DFT results

At the r²SCAN level, Cd2Zn2SeTe3 (Cm) shows a volume of 30.1 Å³/atom.
According to HSE06, ZrSiO4 (F-43m) has an energy of formation of -3.19 eV/atom. As measured, ZrSiO4 (zircon, I41/amd) has a formation enthalpy of -2033.4 kJ/mol (298 K).
At the Stillinger-Weber (force field) level, Cd4Hg2S3TeSe2 (Cm) (-2.4% biaxial strain in the (001) plane) (remark: without LO-TO splitting) shows a top optical phonon of 359 cm-1.
At the LDA level, strontium indium oxide (SrIn<sub>2</sub>O<sub>4</sub>) (Ama2, #40) shows a calculated smallest direct gap of 1.253 eV. As measured, SrIn2O4 (tunnel structure, Pnma) has a band gap of 3.6 eV.
According to PBEsol, Sn<sub>2</sub>CSi<sub>5</sub> (Cmm2, #35) has a volume of 20.2 Å³/atom.
According to PBEsol, cubic perovskite BaNbO<sub>3</sub> (Pm-3m, #221) (at 5 GPa) (remark: without LO-TO splitting) has a top optical phonon of 574 cm-1.
At the MACE-MPA-0 (machine-learned potential) level, NaAgCaSnS4 (I-4) shows a shear modulus (Hill average) of 9.21 GPa, a Young's modulus (Hill average) of 25.43 GPa, an elastic constant C11 of 46.82 GPa, an elastic constant C12 of 35.11 GPa, an elastic constant C13 of 31.47 GPa and an elastic constant C33 of 36.43 GPa.
At the r²SCAN level, ZnGa4P4S (R3m) shows a lowest optical phonon at the zone centre (negative if imaginary) of 57.55 cm⁻¹, a mean electronic relative permittivity of 8.531 and a long-wavelength refractive index (mean over directions) of 2.921.
According to MACE-MPA-0 (machine-learned potential), ordered Ba<sub>2</sub>LaAl<sub>0.5</sub>In<sub>0.5</sub>O (I4/mmm, #139) has a shear modulus (Hill average) of 19.55 GPa, a Young's modulus (Hill average) of 50.13 GPa, an elastic constant C11 of 50.02 GPa, an elastic constant C12 of 27.16 GPa, an elastic constant C13 of 33.22 GPa and an elastic constant C33 of 62.55 GPa.
According to r²SCAN, Cd<sub>4</sub>Zn<sub>2</sub>Al (I4/mmm, #139) (on the lattice of Au4Zn2Al) has a calculated band gap of 0.00 eV.
At the PBEsol level, zinc zirconate (ZnZrO<sub>3</sub>) (R-3, #148) (remark: without LO-TO splitting) shows a top optical phonon of 643 cm-1.
According to LDA, Ca<sub>2</sub>AuPd (P4/mmm, #123) has a lowest optical phonon at the zone centre (negative if imaginary) of 31.96 cm⁻¹.
According to vdW-DF3-opt1, CaMgBiI (R-3m) has a calculated smallest direct gap of 1.605 eV.
According to r²SCAN, ordered BaZr<sub>0.5</sub>Ti<sub>0.5</sub>O<sub>3</sub> (Fm-3m, #225) (+0.75% uniaxial strain along [111]) has an energy relative to the unstrained cell of 0.637 meV/atom and a uniaxial stress, positive in tension of 1.977 GPa.
At the optB88-vdW level, ZrTaIr2 (Pm) shows an energy of formation of -0.76 eV/atom.
At the PET-MAD-S 1.6 (machine-learned potential) level, Sc2In2S (R-3m) (-1% uniaxial strain along [11-20]) shows a lowest optical phonon at the zone centre (negative if imaginary) of 46.10 cm⁻¹.
According to HSEsol+SOC, ScAs<sub>3</sub>Se<sub>4</sub>Te<sub>2</sub> (Cm, #8) (on the lattice of ScSb3Se4Te2) has a calculated band gap of 0.76 eV.
According to r²SCAN, MgHf<sub>3</sub>C<sub>4</sub> (Pm-3m, #221) has a lowest optical phonon at the zone centre (negative if imaginary) of 124.9 cm⁻¹.
According to GFN1-xTB (tight binding), Ge4PbC3 (P3m1) has a bulk modulus of 102 GPa.
According to r²SCAN+SOC, NaCuHgSiS<sub>4</sub> (I-4, #82) has an energy of formation of -0.70 eV/atom.
According to r²SCAN+D3(BJ), ordered Hg<sub>0.25</sub>Zn<sub>0.75</sub>Te<sub>0.25</sub>S<sub>0.75</sub> (Cm, #8) has a calculated band gap of 0.70 eV.
At the PBEsol level, InGaAl2O6 (R-3) shows an elastic constant C33 of 275.3 GPa, an elastic constant C44 of 58.33 GPa, a Poisson's ratio (Hill average) of 0.275, a longitudinal speed of sound in a polycrystal of 7.471 km/s, a transverse speed of sound in a polycrystal of 4.162 km/s and an elastic Debye temperature of 628.5 K.
At the HSE06 level, monoclinic zinc tungsten oxide (+1% uniaxial strain along [010]) shows a lattice constant a of 4.686 Å, a lattice constant b of 5.808 Å, a lattice constant c of 4.895 Å, a density of 7.809 g/cm³, a mean distance to the nearest neighbour of 1.862 Å and a shortest distance from O to its first shell of neighbours of 1.779 Å. In the lab, ZnWO4 (wolframite, P2/c) shows a = 4.68, b = 5.712, c = 4.933 Å (powder x-ray diffraction, on the paper's own axes). In the lab, unstrained ZnWO4 (P2/c) shows a density of 7.8 g/cm³ (experimental density).
At the HSE06 level, KAg2SbSe4 (I-42m) shows a volume of 29.8 Å³/atom.